Simulation summary

Task: estimate the SG4 result for Sb substituting for Si in Ag2In2SiS6 (Cc) (1 in 4) (remark: doubtful: it includes the strain energy of another functional's geometry).
Answer: ΔE_sub 2.92 eV

Q: What does GGA-PBEsol give for a neutral Cu-site vacancy (V_{Cu}) (next to 9 Cu and 4 Pt) in Cu3AgPt (I4mm) (45-atom cell)?
A: The density of states within about 0.4 eV of the Fermi energy is 0.394 states/eV per atom.

Q: What does r²SCAN give for the (1 0 0) Ga4Sc2La surface (Immm) (8.1 Å film)?
A: The density of states within about 0.2 eV of the Fermi energy is 0.849 states/eV per atom.

Task: estimate the HSE06 result for a neutral O-site vacancy (V_{O}) (3-fold site) in FeSrO2Cl (C2/m) (30-atom cell) (remark: not the ground state; doubtful).
Answer: computed maximum gap around the Fermi energy 0.885 eV

Task: estimate the GGA-PBEsol result for the (0 0 1) Gd2SCl4 surface (C2/c) (6.8 Å film).
Answer: average nearest-neighbor distance ⟨d_NN⟩ 2.612 Å, geometric slab thickness excluding atomic radii 6.042 Å and shortest interatomic contact 2.512 Å

Task: estimate the HSE06 result for CsKZnSn (P21/m).
Answer: computed maximum gap around the Fermi energy 0.548 eV and computed HOMO-LUMO energy gap ΔE_HL 0.548 eV

Task: estimate the MACE-MPA-0+D3(BJ) (machine-learned potential) result for a sheet of InGa3TeSe3 (Cm) (1 layer).
Answer: cleavage energy E_cl 0.34 J/m²

Experimentally, HfSiO4 (I41/amd) has a volume of 10.73 Å³/atom (diffraction).
Task: estimate the GGA-PBEsol result for hafnon (HfSiO4).
Answer: mean atomic volume 10.8 Å3/atom

Q: What does GGA-PBEsol give for the (1 0 0) Al2Ni2Y surface (I4/mmm) (7.9 Å film) (remark: doubtful)?
A: The density of states within about 0.2 eV of the Fermi energy is 0.685 states/eV per atom.

Task: estimate the r2SCAN+D3(BJ) result for a neutral native Zr interstitial (Zr_{i}) in TaZrHfS6 (P312) (27-atom cell, from the pure elements).
Answer: defect formation energy -2.23 eV

Task: estimate the SevenNet-l3i5 (machine-learned potential) result for Pt2CoGe4 (C2/m).
Answer: G_Hill 32.21 GPa, E_Hill 89.09 GPa, Poisson's ratio from the Hill-averaged bulk and shear moduli 0.383, longitudinal sound speed in the polycrystalline material 3.970 km/s, transverse elastic wave velocity in the polycrystal 1.729 km/s and Debye temperature (elastic) 229.4 K

Q: What does GGA-PBEsol give for the (110) surface of Fe3CoNi (P4mm) (3.5 Å film)?
A: The work function is 4.70 eV.

Q: What does GGA-PBEsol give for Ir2Cd2RbKCl12 (C2) (remark: doubtful)?
A: The average electron effective mass is 4.24 m₀.

Q: What does HSE06 give for the (0 1 0) fergusonite NbLuO4 surface (16.2 Å film)?
A: The ionization potential (IP) is 8.24 eV.

Q: What does GGA-PBEsol give for Y2FeCo3 (P63/mmc)?
A: The formation enthalpy is -0.15 eV/atom.

Q: What does OFR2 give for a substitutional La impurity at the Y site (La_{Y}) (next to 6 S) in Y3SeS2 (P-3m1) (1 in 12) (remark: doubtful: it includes the strain energy of another functional's geometry)?
A: The ΔE_sub is -0.30 eV.